niobium phosphide (space group I41md), (110) biaxial strain, ε = +3% / SevenNet-0 (machine-learned potential) (remark: without LO-TO splitting) / top optical phonon: 304 cm-1; vs expt.: unstrained NbP (non-centrosymmetric body-centred tetragonal (NbAs type), I41md): highest zone-centre phonon 389.2 cm⁻¹ (single crystal, 300 K, polarized micro-Raman)
WMo2SnSe8 (space group P-6m2) / GFN1-xTB (tight binding) (remark: doubtful: it relaxed to a cell whose proportions differ from the given one's by over 8%; without LO-TO splitting) / top optical phonon: 292 cm-1
SrCaZr2O6 (space group Imm2), pressurized to 10 GPa / DFT-LDA (remark: without LO-TO splitting) / top optical phonon: 850 cm-1
LiSbTi2S6 (space group R3) / SevenNet-l3i5 (machine-learned potential) (remark: without LO-TO splitting) / top optical phonon: 320 cm-1
Pb2In2Se5 (space group P-3m1) / rev-vdW-DF2 (remark: without LO-TO splitting) / top optical phonon: 182 cm-1
tungsten ditelluride, 2D slab, strained +2% along both in-plane axes / DFT (PBE) (remark: without LO-TO splitting) / top optical phonon: 236 cm-1
ordered CdSe0.5S0.5 (space group P-4m2), under uniaxial strain of +2% in the [100] direction / Stillinger-Weber (force field) (remark: without LO-TO splitting) / top optical phonon: 366 cm-1
Mg2HgZn3S6 (space group P3m1) / MACE-MPA-0+D3(BJ) (machine-learned potential) (remark: without LO-TO splitting) / top optical phonon: 381 cm-1
cubic zirconia (space group Fm-3m) / SevenNet-0 (machine-learned potential) (remark: without LO-TO splitting) / top optical phonon: 553 cm-1; vs expt.: ZrO2 (monoclinic, P21/c): highest zone-centre phonon 757 cm⁻¹ (highest Raman-active mode, Raman spectroscopy)
t-tellurium, pressurized to 0.5 GPa / PBE+D3(BJ) (remark: without LO-TO splitting) / top optical phonon: 127 cm-1; vs expt.: Te (crystalline tellurium (helical chains), P3121) at ambient pressure: highest zone-centre phonon 144 cm⁻¹ (Raman spectroscopy)
TiRuAgAl (space group F-43m) / PET-OMAD-S (machine-learned potential) (remark: without LO-TO splitting) / top optical phonon: 285 cm-1
LiAu2N (space group P4/mmm) / DFT (PBEsol) (remark: without LO-TO splitting) / top optical phonon: 630 cm-1